Calculations on SrYS2 [R-3m] with r²SCAN yield a cell volume per atom of 23.8 Å³/atom.

Experiment gives TiOCl2 (cubic) a density of 2.45 g/cm³ (powder). Calculations on titanium oxydichloride [Immm] with r2SCAN+D4 yield a density of 2.89 g/cm³ and a formation energy with respect to competing phases of 112 meV/atom.

With r²SCAN, we obtain for Li2MgIrGe [R3m] a density of 6.83 g/cm³, a cohesive energy per atom of 3.60 eV atom⁻¹ and a DOS(EF) of 0.169 per eV per atom.

Calculations on Cs9Mo6Re5O40 [P1] with r²SCAN yield a calculated bandgap energy of 3.76 eV.

Experiment gives MgH2 (P42/mnm) a density of 1.45 g/cm³. Calculations on rutile-type magnesium hydride with HSE yield a calculated minimum direct band gap of 5.78 eV, a density of 1.45 g/cm³ and a formation energy with respect to competing phases of -219 meV/atom.

Calculations on CsCuH2 [C2/c] with r²SCAN yield a net magnetization of 0.00 μB per atom.

Calculations on CaPbTi2O6 [Pmc21] with G0W0 from r2SCAN (with r2SCAN's spin-orbit coupling added) yield a calculated direct QP gap (G₀W₀+SOC) of 3.84 eV and a lowest direct bandgap relative to the fundamental bandgap (one-shot GW with spin-orbit interaction) of 0.15 eV.

Calculations on RhPS [P213] with r²SCAN yield a static k value of 18.3.

Calculations on Ti2In5C [P-3m1] with r²SCAN yield a cell volume per atom of 20.3 Å³/atom.

With r²SCAN, we obtain for PbPdF6 [R-3] a cell volume per atom of 15.4 Å³/atom.

With HSE, we obtain for BaYCuS3 [Cmcm] a calculated minimum direct band gap of 2.37 eV.

With r²SCAN, we obtain for Ni4Be3Si [Im-3m] a cell volume per atom of 9.3 Å³/atom.

Calculations on AuIn4 [P4/mcc] with r2SCAN+rVV10 yield a calculated bandgap energy of 0.00 eV.

Calculations on HgBi2Po2Te2 [R-3m] with optB88-vdW yield an E_form of -0.12 eV atom⁻¹.

Calculations on Lu2TiO5 [P-1] with r²SCAN (remark: without LO-TO splitting) yield an ω_max(Γ) of 791 cm^-1.

With GGA-PBE, we obtain for Os4Rh3B4 [Fmmm] an E_form of 0.02 eV atom⁻¹.

Calculations on NaLiY2O4 [C2] with GGA-PBEsol yield a net magnetization of 0.00 μB per atom.

Calculations on Lu3Si5 [P-62m] with r²SCAN yield a cell volume per atom of 18.1 Å³/atom.

Calculations on CsAlTiO4 [Pna21] with r²SCAN yield a cell volume per atom of 18.3 Å³/atom.

As measured, SiO2 (P3121) has a volume of 12.62 Å³/atom (diffraction). Calculations on silica [Pna21] with r2SCAN+rVV10 yield a cell volume per atom of 16.0 Å³/atom.

When SrLaAlO4 (tetragonal, I4/mmm) is measured, the electronic permittivity is 4.2 (along a, infrared reflectance). With r²SCAN, we obtain for SrLaAlO4 [I4mm] an ε∞ of 4.01, a frequency of the lowest-lying optic mode at the zone centre of 123 cm^-1, a highest Γ-point phonon frequency including LO–TO splitting of 714 cm^-1 and an average frequency ω_avg of the polar lattice vibrations of 206 cm^-1.

With Boltzmann equation in r2SCAN, with Tl's mass set to 85.5, we obtain for Tl3TmU3O12 [R-3m] (temperature: 300, mass of: Tl, mass: 85.5) an average lattice thermal conductivity at 300 K (BTE, r2SCAN) with the atomic mass of one element changed of 3.24 W/m-K, a largest eigenvalue of κ_lat (r2SCAN, phonon BTE, T = 300 K, one element's mass altered) of 3.42 W/m-K, a r2SCAN BTE phonon thermal conductivity κph in the direction of poorest heat conduction at 300 K, with one element assigned a different mass of 3.15 W/m-K, a κL,max/κL,min at 300 K (r²SCAN, BTE, mass of one element modified) of 1.08, a direction-averaged κL at 300 K without isotope scattering (r2SCAN phonon BTE, modified atomic mass for one element) of 3.24 W/m-K and a mean phonon Γ/ω at 300 K (r2SCAN BTE, atomic mass of one species altered) of 2.6 %.

With HSE06 with spin-orbit coupling, we obtain for CsLiSn2 [R-3m] an energy gap Eg from HSE06 with spin-orbit interaction of 0.00 eV, an E_inv (HSE06, negative for inverted bands) of 0.08 eV and a HSE06 topological band gap of 0.00 eV.

Measurements on CuS (P63/mmc) find a density of 4.76 g/cm³ and a cohesive energy of 670.2 kJ/mol (standard enthalpy of atomisation at 298 K). With r²SCAN, we obtain for copper monosulfide [P-6m2] a density of 4.73 g/cm³, a cohesive energy per atom of 3.71 eV atom⁻¹ and a DOS(EF) of 0.28 per eV per atom.